Pb8 Se3 Te5 in P2/m, neutral Pb vacancy (VPb) (site 3 of 5), 32-atom supercell by r2SCAN+rVV10 -> calculated largest Eg near the Fermi energy 0.816 eV, calculated ε(lowest unoccupied) − ε(highest occupied) 0.000 eV
MgGeAs2 in I-42d by r2SCAN meta-GGA -> calculated largest Eg near the Fermi energy 1.192 eV, calculated ε(lowest unoccupied) − ε(highest occupied) 1.192 eV
tetragonal potassium metaniobate, Cr at the Nb position (CrNb), Cr doping level: 16.7% by r2SCAN meta-GGA -> calculated largest Eg near the Fermi energy 0.634 eV, calculated ε(lowest unoccupied) − ε(highest occupied) 0.634 eV
chalcopyrite copper aluminum selenide, Mn at the Al position (MnAl), 1 in every 8 substituted by HSEsol -> calculated largest Eg near the Fermi energy 1.899 eV, calculated ε(lowest unoccupied) − ε(highest occupied) 0.000 eV, M_tot per cell 4 Bohr magnetons, largest local magnetic moment (spin contribution) 4.361 Bohr magnetons; vs experiment: undoped CuAlSe2 (I-42d): band gap = 2.67 eV (direct)
NiBiF5 in C2/c, O substituting for F (site 1 of 3), 1 in 20 by HSE06 hybrid DFT (remark: not the ground state) -> calculated largest Eg near the Fermi energy 2.526 eV, calculated ε(lowest unoccupied) − ε(highest occupied) 2.323 eV, M_tot per cell 9 Bohr magnetons, largest local magnetic moment (spin contribution) 1.855 Bohr magnetons
BeO in F-43m, S substituting for O, 1 in 27 by HSE06 hybrid DFT -> calculated largest Eg near the Fermi energy 6.966 eV, calculated ε(lowest unoccupied) − ε(highest occupied) 6.966 eV; vs experiment: undoped BeO (P63mc): band gap = 10.59 eV (ground-state structure, not zinc-blende)
Ag2 Ga2 S1 Te3 in C2, neutral Ga vacancy (VGa), 32-atom supercell by HSE06 hybrid DFT -> calculated largest Eg near the Fermi energy 1.210 eV, calculated ε(lowest unoccupied) − ε(highest occupied) 0.000 eV
Ba2BiNbO6 in R3, neutral O vacancy (3-fold site), 30-atom cell by optB88-vdW -> calculated largest Eg near the Fermi energy 1.616 eV, calculated ε(lowest unoccupied) − ε(highest occupied) 1.616 eV; vs experiment: Ba2BiNbO6 (double perovskite, R-3): band gap = 2.8 eV (film, 300 K, UV-vis-NIR absorption)
beta-Ga2O3 in C2/m by r2SCAN0 -> calculated largest Eg near the Fermi energy 5.581 eV, calculated ε(lowest unoccupied) − ε(highest occupied) 5.581 eV; vs experiment: band gap = 4.7 eV (beta (monoclinic), XPS O 1s energy loss)
SrBi2ZrO6 in R3, neutral Zr vacancy, 40-atom cell by r2SCAN0 -> calculated largest Eg near the Fermi energy 3.110 eV, calculated ε(lowest unoccupied) − ε(highest occupied) 3.110 eV
Mg1 S2 Zn1 in P-4m2 by r2SCAN-L -> calculated largest Eg near the Fermi energy 2.957 eV, calculated ε(lowest unoccupied) − ε(highest occupied) 2.957 eV
Ge3 Hf3 N8 in C2, Al at the Ge position (AlGe) (site 1 of 2), 1 in every 6 substituted by r2SCAN meta-GGA -> calculated largest Eg near the Fermi energy 2.224 eV, calculated ε(lowest unoccupied) − ε(highest occupied) 0.000 eV
Al2 N6 Sc3 Y1 in P2/m by AM05 -> calculated largest Eg near the Fermi energy 0.239 eV, calculated ε(lowest unoccupied) − ε(highest occupied) 0.239 eV
n = 2 Ruddlesden–Popper Sr3Ti2O7, Mo at the Sr position (MoSr) (12-fold site), Mo doping level: 16.7% by DD-r2SCANH -> calculated largest Eg near the Fermi energy 1.860 eV, calculated ε(lowest unoccupied) − ε(highest occupied) 1.860 eV, M_tot per cell 2 Bohr magnetons, largest local magnetic moment (spin contribution) 1.667 Bohr magnetons; vs experiment: undoped Sr3Ti2O7 (I4/mmm): band gap = 3.44 eV (powder, 295 K, diffuse reflectance)
As4 Ba3 Pt1 in Immm, neutral interstitial He atom (He_i), 40-atom supercell by r2SCAN0 (remark: doubtful) -> calculated largest Eg near the Fermi energy 0.978 eV, calculated ε(lowest unoccupied) − ε(highest occupied) 0.978 eV
Ba2 Mn1 S3 in Pnma, neutral interstitial H atom (H_i), 48-atom supercell by mBEEF (remark: not the ground state) -> calculated largest Eg near the Fermi energy 1.934 eV, calculated ε(lowest unoccupied) − ε(highest occupied) 0.000 eV
chalcopyrite zinc tin diphosphide in I-42d by SCAN0 -> calculated largest Eg near the Fermi energy 2.626 eV, calculated ε(lowest unoccupied) − ε(highest occupied) 2.626 eV; vs experiment: band gap = 1.45 eV (298 K)
ferroelectric LiNbO3 in R3c, V substituting for Nb, 1 in 8 by HSE06 hybrid DFT -> calculated largest Eg near the Fermi energy 4.549 eV, calculated ε(lowest unoccupied) − ε(highest occupied) 4.549 eV; vs experiment: LiNbO3 (R3c): optical gap = 3.9 eV (single crystal, 298 K, approximate, absorption edge near 320 nm, undoped, unreduced)
Pt1 Se4 V1, Nb at the vanadium position (Nb_V) in a sheet, 1 in every 6 substituted by HSE06 hybrid DFT (remark: doubtful: the cell isn't fully relaxed) -> calculated largest Eg near the Fermi energy 0.975 eV, calculated ε(lowest unoccupied) − ε(highest occupied) 0.975 eV, M_tot per cell 6 Bohr magnetons, largest local magnetic moment (spin contribution) 1.844 Bohr magnetons
Cd2Zn4S5Se in Pm, In substituting for Cd (next to 4 S), 1 in 4 by HSE06 hybrid DFT -> calculated largest Eg near the Fermi energy 1.926 eV, calculated ε(lowest unoccupied) − ε(highest occupied) 0.000 eV
S1 Se7 Zn8 in Cm by vdW-DF2 -> calculated largest Eg near the Fermi energy 1.454 eV, calculated ε(lowest unoccupied) − ε(highest occupied) 1.454 eV
MgO2 in Pa-3 by HSE06 hybrid DFT -> calculated largest Eg near the Fermi energy 6.220 eV, calculated ε(lowest unoccupied) − ε(highest occupied) 6.220 eV; vs experiment: MgO2 (Pa-3): optical gap = 4.41 eV (nanostructure, UV-Vis absorption)
hawleyite (cadmium(II) sulfide) by r2SCAN50 -> calculated largest Eg near the Fermi energy 4.582 eV, calculated ε(lowest unoccupied) − ε(highest occupied) 4.582 eV; vs experiment: band gap = 2.53 eV (zincblende, 300 K, direct)
CuF3, sheet by HSE06 hybrid DFT -> calculated largest Eg near the Fermi energy 3.782 eV, largest local magnetic moment (spin contribution) 1.284 Bohr magnetons